With DFT (r2SCAN), we obtain for a neutral Rb vacancy in FrRb2Ag3As2 (R-3m) (32-atom cell) an average outward breathing displacement of the defect's nearest neighbours of -0.068 Å and a maximum host-atom displacement of 0.405 Å. With vdW-DF2, we obtain for V<sub>Te</sub> (q = 0) (site 5 of 6) in BiSb<sub>2</sub>GaTe<sub>6</sub> (Cm) (30 atoms/cell) (remark: doubtful: the average over energy may be far from the value at the Fermi level itself, and can even change the other way) a mean density of states in a window of roughly ±0.4 eV centred on E<sub>F</sub> of 0.328 states/eV per atom. Calculations on Hf<sub>2</sub>CoRh (P4/mmm) with DFT (PBEsol) yield a computed E<sub>g</sub> of 0.0 eV. With HSE06+D3(BJ), we obtain for a nanosheet of AgP<sub>2</sub>F<sub>12</sub> (P-1) (layer count 1) (remark: doubtful: it includes the strain energy of another functional's geometry) a heat of formation of -2.3 eV atom⁻¹. With DFT (r2SCAN), we obtain for a (110)-oriented surface of ordered Ta<sub>0.625</sub>Nb<sub>0.375</sub> (P4/mmm) (11.6 Å thick) a mean density of states in a window of roughly ±0.2 eV centred on E<sub>F</sub> of 1.327 states/eV per atom. Calculations on a (001)-oriented surface of RbNaCdO<sub>2</sub> (C2/c) (9.6 Å thick) with r2SCAN+D3(BJ)-ATM yield a valence band maximum below the vacuum level of 3.7 eV. Calculations on BiGaSnTe (R3m) with r2SCAN+D3(BJ) yield a volume of 34 A^3/atom. Calculations on Cs2KCrBr6 (Fm-3m) with hybrid DFT (HSE06) yield a total magnetic moment per atom of 0.3 μB per atom. With DFT (r2SCAN), we obtain for Cd<sub>Zn</sub> in Sc<sub>4</sub>CoZnGa<sub>2</sub> (R-3m) (1/4 substitution) a mean density of states in a window of roughly ±0.4 eV centred on E<sub>F</sub> of 0.449 states/eV per atom, a spin polarization P close to the Fermi level of 1.21 %, a total magnetization of the cell of 2.626 μ_B and a maximum site-projected spin moment of 1.686 μ_B. Calculations on a (100)-oriented surface of Ti<sub>2</sub>RuNiGe<sub>2</sub> (Pmn2<sub>1</sub>) (11.4 Å thick) with DFT (r2SCAN) yield a computed E<sub>g</sub> of 0.0 eV. Calculations on a neutral Ge-on-S antisite (site 5 of 7) in GeBi4S7 (Cm) (36-atom cell) with hybrid DFT (HSE06) yield a computed E<sub>LUMO</sub> − E<sub>HOMO</sub> of 0.000 eV. With DSH, we obtain for ZnCN<sub>2</sub> (I-42d) a computed max. energy gap near E<sub>F</sub> of 6.154 eV and a computed E<sub>LUMO</sub> − E<sub>HOMO</sub> of 6.154 eV. Experimentally, ZnCN2 (I-42d) has a band gap of 4.32 eV (indirect gap). Calculations on the (110) surface of Ba2Se3 (I41md) (10.7 Å film) with DFT (PBEsol) yield a conduction band minimum below the vacuum level of 3.7 eV. With hybrid DFT (HSE06), we obtain for V<sub>Zn</sub> (q = 0) in ordered Cd<sub>0.25</sub>Zn<sub>0.75</sub>Se<sub>0.75</sub>Te<sub>0.25</sub> (R3m) (32-site supercell, all Δμ = 0 relative to the elemental phases) (remark: doubtful: it includes the strain energy of another functional's geometry) an E<sub>form</sub> of 3.9 eV. With hybrid DFT (HSE06), we obtain for Li<sub>2</sub>GeS<sub>3</sub> (Imm2) a volume of 20 A^3/atom. With PET-MAD-S 1.6 (machine-learned potential), we obtain for half-Heusler HfPtPb (F-43m) a frequency of the lowest Γ-point optical mode (negative values denote imaginary frequencies) of 126.5 cm-1.